DFT results

Calculations on lutetium monosilicide in Cmcm, #63 with vdW-DF3-opt2 yield a formation energy per atom of -0.81 eV/atom.

With optB88-vdW, we obtain for La4Ni3O10 in Cmce a formation energy per atom of -2.65 eV/atom.

With revPBE+D3, we obtain for W10O29 in P2/m, #10 (remark: D3 may have made this false) a formation energy per atom of -2.01 eV/atom. Experiment gives it a formation enthalpy of -16200 kJ/mol for W20O58 (monoclinic).

Calculations on sodium magnesium fluoride in Pnma, #62 with LAK yield a formation energy per atom of -3.62 eV/atom. In the lab, NaMgF3 (Pnma) shows a formation enthalpy of -1702 kJ/mol, or -3.527 eV/atom (powder, 298 K, precipitation calorimetry).

Calculations on trinickel boride in Pnma, #62 with PBEsol yield a formation energy per atom of -0.30 eV/atom. Experiment gives it a formation enthalpy of -88.9 kJ/mol (orthorhombic, 298 K).

Calculations on CsHoZnTe3 in Cmcm with r²SCAN0 yield a formation energy per atom of -1.43 eV/atom.

With SCAN, we obtain for orthorhombic perovskite lanthanum scandate a formation energy per atom of -3.88 eV/atom.

Calculations on CeSi in Pnma with revTPSS yield a formation energy per atom of -0.70 eV/atom.